First-principles data

Compound, Space group, Functional, Bulk modulus [GPa], observed
zincblende MgS, -, DFT (PBEsol), 58, MgS (Fm-3m): bulk modulus = 78.9 GPa
BaPbTi2O6, Fm-3m, r2SCAN meta-GGA, 187, -
PtAs₂, "P3̄m1, no. 164", PBE+D3(BJ), 96, PtAs2 (Pa-3): bulk modulus = 220 GPa (high-pressure equation of state)
CsH, Pm-3m, DFT (PBEsol), 15, "bulk modulus = 14.2 GPa (8-coordinate, high-pressure phase)"
Ti2GaAl, Cmmm, PET-OMat-S (machine-learned potential), 109, -
ordered Sn₀.₅Ge₀.₅S, "P4/mmm, no. 123", MACE-MPA-0 (machine-learned potential), 67, -
CaPbRu2O6, Imm2, MACE-MPA-0 (machine-learned potential), 157, -
Zr₃Si₃N₈, "Pm, no. 6", MACE-MPA-0+D3(BJ) (machine-learned potential), 127, -
Hf₂SnGeO₈, "Immm, no. 71", DFT (PBEsol), 215, -
Tl₃SbTe₃, "R3m, no. 160", PET-MAD-S 1.6 (machine-learned potential), 16, -
KLaHf2Se6, P4/mmm, MACE-MPA-0 (machine-learned potential), 58, -
BaMg₂P₂, "P3̄m1, no. 164", DFT (PBE), 51, -